Computed values

rVV10 predicts that a (001)-oriented surface of rocksalt HfN (Fm-3m, cubic) (11.4 Å film) (remark: doubtful: it includes the strain energy of another functional's geometry) has a specific surface energy of 1.70 J m⁻². GGA-PBEsol predicts that a (001) film of W2Mo (about 14 Å thick, with Ru for the outermost W) has a DOS within ~0.2 eV of EF of 0.744 states/eV per atom. GGA-PBEsol predicts that neutral Y_Ta in M'-O4TaY (24-atom cell) has a net spin magnetisation per cell of 2 μ_B and a largest on-site spin moment of 0.410 μ_B. HSE06@PBE gives a (110)-oriented surface of ordered Mg0.5Zn0.5O (P4/mmm, tetragonal) (8.5 Å film) a calculated smallest direct gap of 4.274 eV. In experiments on Mg0.5Zn0.5O (alloy, P63mc), the band gap is 4.5 eV (film). GGA-PBEsol predicts that a (11-20)-oriented surface of La2O2Se (P-3m1, trigonal) (8.1 Å film) has a VBM depth below vacuum of 4.16 eV. LAK predicts that a (11-20)-oriented surface of ordered GaP0.2As0.8 (R3m, rhombohedral) (7.9 Å film) has a CBM depth below vacuum of 3.87 eV. HSE06@PBE predicts that a (010)-oriented surface of monoclinic HfO2 (10.4 Å film) has a VBM depth below vacuum of 4.92 eV. GGA-PBEsol gives a (100)-oriented surface of GeIrPtSi (Pmn2_1, orthorhombic) (3.6 Å film) a DOS within ~0.2 eV of EF of 0.452 states/eV per atom. DFT-LDA gives H_N in CNTa2 (Pmma, orthorhombic) (1 in 8) a substitution energy E_sub of 3.71 eV. rev-vdW-DF2 predicts that a slab cut parallel to the (11-20) plane of B2Mo (about 11 Å thick, with Cr for the outermost Mo) has a workfunction of 5.74 eV. r2SCAN+D3(BJ) gives a sheet of MgZnI4 (P2/m) (1 layer) a CBM depth below vacuum of 4.03 eV. DFT-LDA predicts that the (0001) surface of α-quartz GeO2 (P3221) (7.6 Å film) (remark: doubtful: it includes the strain energy of another functional's geometry) has a specific surface energy of 0.91 J m⁻². PET-OMAD-S (machine-learned potential) predicts that a neutral Ta vacancy (site 3 of 3) in Ta3WMo3 (R3m) (28-atom cell, from the pure elements) has a formation energy of 4.36 eV. GGA-PBE gives a neutral Cl interstitial in Ag4Br3Cl (Pm-3m) (32-atom cell, from the pure elements) a formation energy of 0.54 eV. r²SCAN predicts that neutral N_i in hexagonal Si3Ta5 (P6_3/mcm, hexagonal) (32-atom cell) has a largest displacement magnitude among host-lattice atoms of 0.072 angstrom. r²SCAN gives Cs3O8Ta (I-42m, tetragonal) a calculated largest energy gap near the Fermi level of 3.761 eV and a calculated energy separation between the highest filled and lowest empty states of 3.761 eV.